Computed values

Ge1 Si1 Ti1 (F222, #22), Al dopant on a Si site (Al(Si)), 1/12 substitution
functional: r²SCAN
lattice constant a: 4.905 Å
lattice constant b: 8.438 Å
lattice constant c: 8.683 Å
mean distance from the doped site to its 10 nearest neighbours: 2.749 Å
change in volume per atom: 0.612 %

ordered Si0.5Ge0.5 (Pmma, #51)
functional: PBEsol
volume: 21.4 Å³/atom

O3 Pd1 Sr2 (Immm, #71)
functional: r²SCAN
volume: 15.1 Å³/atom
measured: volume 15.10 Å³/atom (diffraction)

ordered In0.4Ga0.6P0.4As0.6 (Cm, #8)
functional: PBE+D3(BJ)
volume: 24.1 Å³/atom

Ti4Al2CN (P-3m1)
functional: PBEsol
volume: 13.3 Å³/atom

BaSrZrTiO6 (F-43m)
functional: PBE+U
electron effective mass: 0.65 m_e

Hg1 Y1 (Pm-3m, #221), (110) surface, d_slab = 13.0 Å
functional: r²SCAN
work function: 3.64 eV

ordered In0.625Ga0.125Al0.25P (Fmm2, #42)
functional: revPBE+D3(BJ)
hole mass (harmonic mean over directions): 0.226 m_e